trigonal MgCdHgSe3 (magnesium cadmium mercury selenide) (#156) was studied in r2SCAN, where its calculated band gap equals 0.66 eV. monoclinic Cu2InGaO4 (copper indium gallium oxide) (#10) was studied in PBEsol, where its calculated band gap equals 0.55 eV. Within HSE06@PBE, sinoite (disilicon dinitride oxide) (under 5 GPa) is found to have a calculated band gap of 6.75 eV. trigonal In2Ga2SSe3 (#156) (+2% equibiaxial strain in (0001)) was studied in HSE06@PBE, where its calculated band gap equals 0.85 eV. Within WC, cubic Al3InN4 (aluminum indium nitride) (#221) is found to have a calculated band gap of 1.89 eV. Within PBE, platinum (+2.4% equibiaxial strain in (111)) is found to have a calculated band gap of 0.00 eV. When unstrained Pt (Fm-3m) is measured, the band gap is 0 eV (a metal, no gap). Within r2SCAN+rVV10, trigonal Sc2Ge2Te5 (#164) (-1% equibiaxial strain in (11-20)) is found to have a calculated band gap of 0.70 eV. tetragonal CsTlHBr (#99) was studied in PBEsol, where its calculated band gap equals 1.70 eV. Within PBEsol, trigonal SnGe2Se2Te (#156) (uniaxial [11-20] strain of +1.5%) is found to have a calculated band gap of 0.28 eV. trigonal Al4Te2SeS (#156) was studied in PBE0@PBE, where its calculated band gap equals 2.21 eV. Within optB86b-vdW, TiSi (Cmmm) (+1% biaxial strain in the (010) plane, other dimensions held) is found to have a calculated band gap of 0.00 eV. In experiments on unstrained TiSi (Pnma), the band gap is 0 eV (metallic, no gap). Within LDA, Sr3HfMn2O9 (P4/mmm) (remark: not the ground state) is found to have a calculated band gap of 0.00 eV. cubic B4SbP3 (#215) ((110) plane strained biaxially by +3%, remaining dimensions unchanged) was studied in GFN1-xTB (tight binding), where its calculated band gap equals 1.34 eV. monoclinic Bi4AsTe4I (#12) (+2% equibiaxial strain in (100)) was studied in LDA (VWN), where its calculated band gap equals 0.00 eV. orthorhombic NbMoN2 (niobium molybdenum nitride) (#25) (-3.6% equibiaxial strain in (001)) was studied in revTPSS, where its calculated band gap equals 0.00 eV. cubic K2AgFeF6 (potassium silver iron fluoride) (#225) (+2% [111] uniaxial strain, lateral dimensions fixed) was studied in PBE+U (remark: not the ground state), where its calculated band gap equals 1.91 eV. Within rSCAN, monoclinic CuAg2TeS3I (#8) is found to have a calculated band gap of 1.00 eV. tetragonal gold(I) bromide (#141) (under 6 GPa) was studied in GW (G0W0@PBE), where its calculated band gap equals 1.45 eV. Within HSE06@PBE, tetragonal aluminum arsenate (#82) (using the AlPO4 cell parameters) is found to have a calculated band gap of 6.42 eV. monoclinic indium sulfide (#9) was studied in PBEsol, where its calculated band gap equals 1.55 eV. When In2S3 (beta, tetragonal, I41/amd) is measured, the band gap is 2.0 eV (single crystal, optical absorption). trigonal Hf3Zr3Al6C10 (hafnium zirconium aluminum carbide) (#156) (+3% equibiaxial strain in (11-20)) was studied in r2SCAN, where its calculated band gap equals 0.00 eV. Within AM05, hexagonal Hf5Ge3 (hafnium germanide) (#193) is found to have a calculated band gap of 0.00 eV. In experiments on Hf5Ge3 (P63/mcm), the band gap is 0 eV (metallic, no gap). Sr2CaWO6 (Fm-3m) was studied in PBE0@PBE, where its calculated band gap equals 5.31 eV. In experiments on Sr2CaWO6 (P21/c), the optical gap is 3.6 eV (at room temperature, from the onset of optical absorption). trigonal Sr2H3I (#164) (uniaxial [1-100] strain of +2%) was studied in HSE06@PBE, where its calculated band gap equals 3.03 eV. tetragonal cadmium indium selenide (#121) (-1.2% equibiaxial strain in (001)) was studied in HSE06@PBE, where its calculated band gap equals 1.49 eV. Experiment gives unstrained CdIn2Se4 (phase not stated) a band gap of 1.51 eV (indirect). cubic perovskite lead titanate (optimized from Pm-3m input geometry) was studied in HSE06, where its calculated band gap equals 2.70 eV. Within PBE, orthorhombic Sn2SbNbO6 (#25) (using the Pb2SbNbO6 cell parameters) is found to have a calculated band gap of 0.00 eV. trigonal HgZn2SeTe2 (#156) was studied in r2SCAN, where its calculated band gap equals 0.47 eV. Within r2SCAN+rVV10, monoclinic Ti2ZrNbSi4 (titanium zirconium niobium silicide) (#6) is found to have a calculated band gap of 0.00 eV. tetragonal ZnPb3O4 (zinc lead oxide) (#99) (uniaxial [100] strain of +1%) was studied in PBE+D3, where its calculated band gap equals 1.62 eV. Within PBE, monoclinic Mo2O3S3 (#12) (under 7.5 GPa) is found to have a calculated band gap of 0.00 eV. Within PBE, tetragonal HfNbGe2O8 (#115) (under 3 GPa) is found to have a calculated band gap of 0.00 eV.